According to PBEsol, Fe2PtNi5 in P4/mmm, #123 has a formation energy from the elements of -0.12 eV atom⁻¹.

At the PBE level, SnGe5N8 in I-4, #82 shows a V/N of 12.3 A^3/atom.

At the PBEsol level, K2SBr3I3 in R3m shows a V/N of 33.5 A^3/atom.

At the r2SCAN level, Ge2BiSbTe5 in Cm (+2% biaxial strain in the (010) plane) shows a theoretical min. direct gap of 0.421 eV.

According to PET-OMat-S (machine-learned potential), CoNiGeSi in Pm, #6 (biaxially strained by -1% in the (001) plane) has a V/N of 12.6 A^3/atom.

At the PBEsol level, KSrCO3F in P-6m2, #187 (uniaxial ε_[0001] = +4.5%, ε⊥ = 0) shows a lowest zone-centre optic mode frequency (negative when imaginary) of 57.41 cm⁻¹, a ⟨ε∞⟩ of 2.329, an orientationally averaged refractive index in the long-wavelength limit of 1.526 and an extraordinary minus ordinary refractive index of -0.123. Experiment gives unstrained KSrCO3F (P-6m2) a size of the birefringence of 0.1049 (at 1064 nm, refractive indices measured at five wavelengths).

According to PBE, WAs2 in I4/mmm has a D(E) averaged from about 0.2 eV below to about 0.2 eV above EF of 0.797 states/eV per atom, a Fermi velocity averaged over the Fermi surface of 4.760 10⁵ m/s, a c11 of 129.6 GPa, a c12 of 52.61 GPa, a c13 of 32.58 GPa and a c33 of 33.28 GPa.

At the PBE level, In5AlSb6 in Cm, #8 shows a unit-cell edge length a of 24.12 angstrom, a cell length b of 4.650 angstrom, a lattice parameter c of 8.037 angstrom, a density of 5.199 g/cm³, a mean distance to the closest neighbouring atom of 2.813 angstrom and a lattice parameter β (conventional cell) of 109.3 deg.

According to HSE06@PBE, K3NbO8 in I-42m has a theoretical band gap of 5.10 eV.

According to PBEsol, In3GaAsSb3 in Pmm2, #25 has a formation energy from the elements of -0.09 eV atom⁻¹.

According to PET-MAD-S 1.6 (machine-learned potential), Li3Zn in Fm-3m, #225 (using the Li3Au cell parameters) has a G_Hill of 8.09 GPa, an E_VRH of 22.12 GPa, a c11 of 30.00 GPa, a c12 of 26.61 GPa, a c44 of 19.57 GPa and a Poisson's ratio (Hill) of 0.367.

At the PBEsol level, Hf2CN in Fd-3m, #227 shows a theoretical band gap of 0.00 eV.

At the PBEsol level, Al3S4 in Fd-3m (+3.38% shear strain between [001] and [110]) shows a mean distance to the closest neighbouring atom of 2.329 angstrom, a smallest first-neighbour distance of aluminum of 2.290 angstrom and a longest Al–X distance (X = first-shell neighbor) of 2.439 angstrom.

At the non-SCC DFTB (tight binding) level, beta-trisilicon tetranitride shows a bulk elastic modulus of 315 GPa. In experiments on it, the bulk modulus is 259 GPa (single crystal, from elastic constants measured by Brillouin scattering).

At the r2SCAN level, ZnBi2MnO6 in R3 shows a max. atomic spin moment ms of 2.890 Bohr magnetons.

According to optB88-vdW, ZrTa2C3 in P-3m1 (+2.4% uniaxial strain along [0001], other dimensions held) has a D(E) averaged from about 0.2 eV below to about 0.2 eV above EF of 0.308 states/eV per atom.

According to PBE, Ti3C2 MXene in P63/mmc (at 8 GPa) has a theoretical band gap of 0.00 eV.

At the RPBE level, Ni2CuZn3 in P4/mmm, #123 (biaxially strained by +1% in the (110) plane) shows a V/N of 13.0 A^3/atom.

At the r2SCAN+D4 level, wurtzite gallium monophosphide in P63mc, #186 (uniaxial ε_[11-20] = +2.4%, ε⊥ = 0) shows a hole conductivity effective mass (directional harmonic mean) of 0.277 m_0, a strain energy per atom of 5.773 meV per atom and a uniaxial tensile stress (negative in compression) of 3.951 GPa. Experimentally, unstrained GaP (cubic, F-43m) has a hole mass of 0.6 m_e.

At the PBEsol level, a two-dimensional (2D) nanosheet of Hf3S5Se (+1.5% equibiaxial in-plane strain) shows a hole conductivity effective mass (directional harmonic mean) of 0.237 m_0, a strain energy per atom of 4.714 meV per atom and a mean in-plane stress (σxx + σyy)/2 (negative in compression) of 1.369 N/m.

According to PBEsol, InBGaAl2As5 in R3m, #160 has a formation energy from the elements of -0.12 eV atom⁻¹.

According to PBEsol, Ta3Al5 in Pmmm, #47 has a D(E) averaged from about 0.2 eV below to about 0.2 eV above EF of 0.497 states/eV per atom.

According to GFN1-xTB (tight binding), HfTi3O8 in P2/m (-2.4% biaxial strain in the (001) plane) has a strain energy per atom of 8.224 meV per atom and an average in-plane stress (σxx + σyy)/2 (tensile > 0) of -5.612 GPa.

At the PBE+U level, Na3LiEu2Si8 in Ima2, #46 shows a unit-cell edge length a of 9.013 angstrom, a cell length b of 17.83 angstrom and a lattice parameter c of 8.185 angstrom.